First-principles data

| formula | space group | case | method | remark | result | measured |
|---|---|---|---|---|---|---|
| w-InN | - | biaxial ε$_{∥}$ = +1%, (0001) plane | PBE+D3 | - | energy relative to the unstrained cell 2.329 meV/atom; mean in-plane stress, positive in tension 2.301 GPa | - |
| GeP | - | nanosheet, under an in-plane biaxial strain of +2.25% | PET-OMAD-S (machine-learned potential) | without LO-TO splitting | top optical phonon 360 cm-1 | - |
| Al$_{2}$Rb$_{2}$SO$_{3}$ | R$\bar{3}$m, #166 | - | SevenNet-0 (machine-learned potential) | without LO-TO splitting | top optical phonon 933 cm-1 | - |
| NbCrPbBaO$_{6}$ | F$\bar{4}$3m, #216 | - | PBE0 | - | computed band gap 4.10 eV | - |
| aluminum indium phosphide (Al$_{3}$InP$_{4}$) | P$\bar{4}$3m, #215 | uniaxial strain ε = +1% along [001] | PBEsol | - | energy relative to the unstrained cell 0.496 meV/atom; uniaxial stress, positive in tension 0.771 GPa | - |
| SiO2 | Fddd | +2.4% uniaxial strain along [001] | Tersoff (force field) | - | volume 15.0 Å³/atom | unstrained SiO2 (P3121): volume 12.58 Å³/atom (diffraction) |
| chromium molybdenum oxide (Cr$_{2}$MoO$_{9}$) | P4/mmm, #123 | P = 2.5 GPa | PBEsol | - | lattice constant a 3.656 Å; lattice constant c 10.87 Å; density 3.929 g/cm³; mean distance to the nearest neighbour 1.805 Å; shortest distance from Mo to its first shell of neighbours 1.828 Å; longest distance from Mo to its first shell of neighbours 1.890 Å | - |
| CaMn2Se3 | P-3m1 | - | PBEsol | not the ground state | density 5.112 g/cm³; mean distance to the nearest neighbour 2.717 Å; lattice constant a 3.904 Å; lattice constant c 9.520 Å; mean distance from the Se site to its 6 nearest neighbours 2.760 Å | - |
| ReTiS$_{2}$Te$_{2}$ | P$\bar{6}$m2, #187 | lattice fixed to that of TaReS$_{2}$Te$_{2}$ | PBE+D3(BJ) | - | mean distance to the nearest neighbour 2.576 Å; mean distance from the Ti site to its 6 nearest neighbours 2.742 Å | - |
| Bi$_{3}$AsSe$_{3}$ | R3m, #160 | - | r2SCAN | - | volume 33.9 Å³/atom | - |
| yttrium aluminum nitride (YAl$_{4}$N$_{5}$) | I4/m, #87 | - | LDA | - | volume 9.5 Å³/atom | - |
| Ge2BiSb3Te8 | Pm | +2% biaxial strain in the (001) plane | rev-vdW-DF2 | - | longest distance from Ge to its first shell of neighbours 2.903 Å; strain normal to the (001) plane -2.139 % | - |